DFT results

Calculations on BaSrHf2O6 (Fm-3m) with DFT-LDA yield a m_e* of 0.47 m0.
Calculations on GeSSe (P3m1) with optB88-vdW yield an elastic stiffness c44 of 9.08 GPa and a ν (Hill average) of 0.278.
Calculations on nickeline (NiAs) (P63/mmc) (P63/mmc before relaxation) with revPBE yield an E_f of -0.18 eV atom⁻¹. In experiments on NiAs (P63/mmc), the formation enthalpy is -72 kJ/mol (hexagonal, 298 K).
With TPSS, we obtain for cubic spinel Ge3N4 (remark: doubtful: it includes the strain energy of another functional's geometry) a relative total energy (I-43d phase taken as zero) of -34.29 meV atom⁻¹.
Calculations on ScInSi2O7 (C2) (+1% [010] uniaxial strain) with GGA-PBE yield a calculated energy gap of 3.43 eV.
With MACE-MPA-0 (machine-learned potential), we obtain for GeSi3 (Pmn21) (+0.75% biaxial strain in the (001) plane) (remark: without LO-TO splitting) a highest optical phonon frequency at Γ of 397 1/cm. Experiment gives Si0.75Ge0.25 (diamond-type random alloy, Fd-3m) a highest zone-centre phonon of 502 cm⁻¹ (film, 300 K, Raman scattering).
With GGA-PBEsol, we obtain for Ni4AlAs3 (P-6m2) (-0.5% uniaxial strain along [0001]) a V/N of 13.7 Å³ per atom.
Calculations on a nanosheet of MoTe2 (biaxial in-plane strain ε = +4%) with DFT-LDA yield a conduction band minimum below the vacuum level of 4.41 eV.
Calculations on HfSiC2 (P63mc) with HSE06@PBE yield a calculated energy gap of 1.74 eV.
With GGA-PBEsol, we obtain for Ti4W3IrSi8 (Pm) an a-axis length of 5.956 Å, a lattice parameter b of 3.966 Å, a c lattice constant of 9.566 Å, a mass density of 8.525 g/cm³, an average nearest-neighbor distance of 2.484 Å and a β (conventional cell) of 90.89 deg.
Calculations on Ni3Sn3Si (Cm) with r2SCAN+rVV10 yield a near-Fermi-level density of states (DOS, window half-width ≈ 0.2 eV) of 0.371 states/eV per atom.
Calculations on Pt5PdGe2Si (Amm2) (+1.6% biaxial strain parallel to (001)) with GGA-PBEsol yield a near-Fermi-level density of states (DOS, window half-width ≈ 0.2 eV) of 0.214 states/eV per atom, a strain energy of 4.015 meV atom⁻¹ and a mean in-plane normal stress in the tension-positive convention of 2.611 GPa.
With MACE-MPA-0+D3(BJ) (machine-learned potential), we obtain for Cs2GeI6 (Fm-3m) (using the Cs2SnI6 cell parameters) a B_0 of 10 GPa.
Calculations on KScSn2O6 (Amm2) with GGA-PBEsol (remark: doubtful: two programs disagree under PBEsol) yield a calculated energy gap of 1.36 eV.
With r2SCAN+D3(BJ), we obtain for B6N5P (P-6m2) a V/N of 10.2 Å³ per atom.
Calculations on ordered Sn0.5Ge0.5 (R3m) (under biaxial strain of +1.5% in the (0001) plane, other dimensions fixed) with GGA-PBEsol yield an average nearest-neighbor distance of 2.651 Å, a shortest Sn nearest-neighbour distance of 2.649 Å and a longest center-to-vertex distance in the Sn coordination polyhedron of 2.777 Å.